DFT results

## TiSiC2 [P-4m2, tetragonal]
HSE06 results
calculated band gap: 1.64 eV

## cubic BaSnO3 [Pm-3m]
PBEsol results
calculated band gap: 0.79 eV
experiment: band gap = 2.95 eV (cubic perovskite, single crystal, optical transmission)

## LaPS4 [I-4, tetragonal]
HSE06@PBE results
calculated band gap: 2.37 eV

## ScInAlN3 [P3m1, trigonal]
PBEsol results
calculated band gap: 1.65 eV

## rock-salt CaTe [Fm-3m]
GW (G0W0 from PBE) results
calculated band gap: 2.75 eV
experiment: optical gap = 4.1 eV

## TiMo2Pt [P42/mmc]
PBEsol results
calculated band gap: 0.00 eV

## LaAlSi [P-6m2, hexagonal]
r2SCAN results
calculated band gap: 0.00 eV

## PbHgO2 [R-3m]
r2SCANh results
calculated band gap: 2.06 eV

## hcp Y [P63/mmc], at 4 GPa
PW91 results
calculated band gap: 0.00 eV
experiment: Y (α, P63/mmc) at ambient pressure: band gap = 0 eV (a metal, no gap)

## cooperite (PtS), external pressure of 5 GPa
PBE results
calculated band gap: 0.46 eV
experiment: PtS (tetragonal, B17, P42/mmc): band gap = 0.64 eV (polycrystal, thermal gap, p-type)

## wakefieldite (YVO4)
LDA results
calculated band gap: 2.96 eV
experiment: optical gap = 4.0 eV (absorption edge, approximate)

## rock-salt PbTe [Fm-3m]
HSE06 results
calculated band gap: 1.15 eV
experiment: band gap = 0.3 eV (approximate)

## diamond (C)
HSE06 results
calculated band gap: 5.32 eV
experiment: band gap = 5.47 eV (diamond)

## B2AsSb [R3m, rhombohedral], -1.5% strain applied along the [0001] axis
PBE0@PBE results
calculated band gap: 1.92 eV

## fluorite CdF2 [Fm-3m, cubic], -1% strain applied along the [001] axis
PBEsol results
calculated band gap: 2.93 eV
experiment: unstrained CdF2 (Fm-3m): band gap = 8.0 eV (approximate)

## Zr2TaC3 [I4/mmm]
WC results
calculated band gap: 0.00 eV